compound  symmetry  system  measured  functional  remark  result
Ba2 Bi3 In1  Pnma  (001)-oriented surface  -  DFT (r2SCAN)  -  surface energy 0.34 J/m2
La1 Ni1 O6 Sr1 Ta1  Cm  -  -  r2SCAN+U  -  density 7.40 g/cm³; energy above competing phases 16 meV/atom
LaNi2As2  P4/nmm  (112) surface  -  RPBE  -  adsorption energy of O by RPBE -0.195 eV; adsorption energy of OOH by RPBE 2.69 eV; adsorption energy of O less that of OOH by RPBE -2.88 eV
Sn (tin)  P6/mmm  -  Sn (grey, Fd-3m): formation enthalpy = -2.1 kJ/mol (relative to white Sn)  DFT (r2SCAN)  -  formation energy 0.13 eV/atom
Li1 Sb1 Sr1  Pnma  -  -  HSE06+D3  -  computed least direct gap 1.05 eV; computed band gap with spin-orbit coupling 0.88 eV; density 4.73 g/cm³; energy above competing phases -106 meV/atom
Be32 I1 Se31  P-43m  -  -  DFT (r2SCAN)  -  volume 17.4 Å³/atom
anti-K2NiF4-type Sr4P2O  -  -  -  hybrid DFT (HSE06)  -  computed band gap 1.92 eV
Al9 Ca1 Ni1  P63/mmc  -  volume = 18.07 Å³/atom (diffraction)  DFT (r2SCAN)  -  volume 17.5 Å³/atom
Ba2Pd5Au12  R-3m  compare: mixture  -  DFT (LDA)  -  volume in LDA 18.36 Å³ per atom; formation energy in LDA -0.333 eV per atom
Cr2TeO6  P42/mnm  -  ordered moment = 2.45 μB (for Cr, 4.2 K)  hybrid DFT (HSE06)  -  largest atomic moment 2.42 μB; magnetisation 0.00 T; lead of parallel spins over the best other order -24 meV per magnetic atom
Ag1 In3 P2 Te2  P-4m2  Cu interstitial  -  r2SCAN+rVV10  with one Ag atom pushed out of its site  volume that one added Cu atom takes up 6.8 Å³
Ga1 Sc4 Te3  P2/c  -  -  DFT (r2SCAN)  -  formation energy -1.17 eV/atom
Be1 O3 Zn2  Imm2  -  -  r2SCAN+rVV10  -  computed band gap 2.28 eV
O5 Se1 Y2  P21/c  -  -  hybrid DFT (HSE06)  -  computed least direct gap 5.80 eV; computed band gap with spin-orbit coupling 5.78 eV
As1 Mn1 O6 Pt1  P-31c  -  -  hybrid DFT (HSE06)  -  computed least direct gap 1.65 eV
Hg3BeTe4  P-43m  (100) surface  -  r2SCAN+rVV10  -  surface energy 0.27 J/m2
Al9 Co2 Y3  Immm  -  -  DFT (r2SCAN)  -  shear modulus 73 GPa; Young's modulus 174 GPa
Al2 O1 Ti3  P4132  -  -  RPBE  −1.21 eV and −0.92 eV on other faces  adsorption energy of H by RPBE -1.32 eV
Rh1 Sn3 Sr3  C2/m  -  -  r2SCAN+rVV10  -  formation energy -0.74 eV/atom
Mg1 N3 Zr2  Pnma  -  -  the RPA on formation and cohesion (on r2SCAN's orbitals)  from hcp Zr  formation energy by the RPA -1.64 eV per atom
Ca1 Sb1 Sc1  P4/nmm  -  -  r2SCAN+rVV10  -  shear modulus 36 GPa; Young's modulus 88 GPa
Si1 Zn1 Zr4  P4/mcc  -  -  DFT (r2SCAN)  -  shear modulus 50 GPa; Young's modulus 131 GPa
Cr1 Ni1 Te4  P2/m  -  -  r2SCAN+rVV10  -  largest atomic moment 2.97 μB; magnetisation 0.00 T; size of the spin polarisation at Fermi level 0.00 %; lead of parallel spins over the best other order -23 meV per magnetic atom
Ru48 Ti1 W15  Fmm2  -  -  DFT (r2SCAN)  -  formation energy -0.06 eV/atom